DFT results

Compound	Symmetry	Case	lab value	Method	Result
PdInSn$_2$	#164	+2.4% biaxial strain in the (10-10) plane	-	AM05	density of states N(E) averaged over approximately E$_F$ ± 0.2 eV 0.400 states/eV per atom; mean Fermi velocity ⟨v$_F$⟩ 7.709 10⁵ m/s
ScInAl$_2$O$_6$	#146	-4.5% uniaxial strain along [0001]	-	PBE	electron band mass 0.40 m0
ReSTe	#160	-	-	PBE+D3(BJ)	computed band gap 0.00 eV
ordered Ga$_{0.5}$Al$_{0.5}$N	#166	on the lattice of ScAlN2	-	PBEsol	average nearest-neighbor distance ⟨d$_{NN}$⟩ 2.122 Å; ⟨d$_{NN}$⟩ (Ga site, 6-fold coordination) 2.165 Å
L10 iron platinum	-	-	ordered moment 2.8 μB (for Fe, by neutron diffraction, on a bulk sample)	SCAN	density of states N(E) averaged over approximately E$_F$ ± 0.2 eV 0.576 states/eV per atom; mean Fermi velocity ⟨v$_F$⟩ 5.719 10⁵ m/s; spin polarization P close to the Fermi level -51.73 %; maximum site-projected spin moment 3.217 Bohr magnetons
SbTaP₂I₂	P6̄m2	external pressure of 1 GPa	-	PBE+D3(BJ)	a-axis length 3.801 Å; unit-cell parameter c 12.38 Å; density 6.630 g/cm^3; average nearest-neighbor distance ⟨d$_{NN}$⟩ 2.767 Å; shortest Ta nearest-neighbour distance 2.481 Å; largest Ta–ligand distance in the first coordination shell 2.481 Å
Sb$_2$Si$_2$O$_7$	#227	-	-	PBEsol	G$_{Hill}$ 94.74 GPa; isotropic Young's modulus in the Voigt–Reuss–Hill (VRH) scheme 248.8 GPa; C11 358.8 GPa; C12 153.5 GPa; C44 89.81 GPa
WAsI	#6	-	-	vdW-DF-C09	density of states N(E) averaged over approximately E$_F$ ± 0.4 eV 0.509 states/eV per atom